First-principles data

When PtSSe [P-3m1, #164] is calculated with r2SCAN+D3(BJ), the computed bandgap energy is 0.3 eV. When Ba4MgTe5 [R-3m] is calculated with hybrid DFT (HSE06) (remark: doubtful: it includes the strain energy of another functional's geometry), the formation energy per atom is -1.8 eV per atom. When In0.5Al0.5P (zincblende random alloy, F-43m) is measured, the smallest direct gap is 2.6 eV (film, low-temperature optical absorption). We ran hybrid DFT (HSE06) on CuPt-ordered InAlP<sub>2</sub> [R3m, #160] (at 4 GPa) and found that its computed smallest valence-to-conduction band gap at the same k-point is 2.720 eV. We ran PET-MAD-S 1.6 (machine-learned potential) on Pb<sub>2</sub>SeS<sub>3</sub> [Fmm2, #42] (remark: doubtful: the cell and its end members may not have kept one structure) and found that its PbSe<sub>2</sub>–PbS<sub>2</sub> mixing energy (I4/mcm endmembers as reference) is 14.27 meV per atom. When Ga<sub>4</sub>AlP<sub>2</sub>Sb<sub>3</sub> [Cm, #8] is calculated with TPSS, the computed bandgap energy is 0.6 eV. In experiments on unstrained CdTe (β, F-43m), the band gap is 1.44 eV (300 K). When CdTe (cadmium telluride) (biaxially strained by -2% in the (110) plane) is calculated with DFT (PBEsol), the computed smallest valence-to-conduction band gap at the same k-point is 0.615 eV. When Mg4HgZnO6 [C2/m] is calculated with DFT (PBEsol), the lowest Γ-point phonon frequency excluding acoustic modes (imaginary reported as negative) is 22.81 cm-1, the direction-averaged optical dielectric constant is 4.478 and the directionally averaged long-wavelength refractive index is 2.116. We ran hybrid DFT (HSE06) on ScAl<sub>4</sub>As<sub>5</sub> [I-4, #82] and found that its computed bandgap energy is 2.3 eV. We ran DFT (r2SCAN) on Al<sub>2</sub>SnTe [I-42d, #122] and found that its computed bandgap energy is 1.4 eV. We ran MACE-MPA-0 (machine-learned potential) on YLu3Ag2O4 [Amm2] and found that its highest zone-center phonon frequency of the computed cell is 543.9 cm-1 and its Y<sub>2</sub>AgO<sub>2</sub>–Lu<sub>2</sub>AgO<sub>2</sub> mixing energy (I4/mmm endmembers as reference) is 1.283 meV per atom. When Ca<sub>3</sub>YLu<sub>2</sub>Ni<sub>6</sub> [Cmmm, #65] (at the lattice parameters of Ca<sub>3</sub>YLu<sub>2</sub>Rh<sub>6</sub>) is calculated with DFT (r2SCAN) (remark: without LO-TO splitting), the ω<sub>max</sub>(Γ) is 205 cm-1. We ran DFT (r2SCAN) on Ca<sub>3</sub>Mn<sub>2</sub>O<sub>5</sub> [Immm, #71] (remark: without LO-TO splitting) and found that its ω<sub>max</sub>(Γ) is 637 cm-1. We ran r2SCAN+D3(BJ)+SOC on Nb<sub>3</sub>Ti<sub>3</sub>Ge<sub>2</sub>Si [P-62m, #189] and found that its average volume per atom is 16 A^3/atom. We ran WC on SnSi<sub>5</sub> [I-4m2, #119] (at 3 GPa) and found that its average volume per atom is 22 A^3/atom. When MgZrO<sub>3</sub> (magnesium zirconate) [R-3c, #167] is calculated with DD-r2SCANH, the computed smallest valence-to-conduction band gap at the same k-point is 6.722 eV. We ran optB88-vdW on Hf<sub>4</sub>AlPb [I422, #97] and found that its near-Fermi-level density of states (DOS, window half-width ≈ 0.2 eV) is 0.631 states/eV per atom.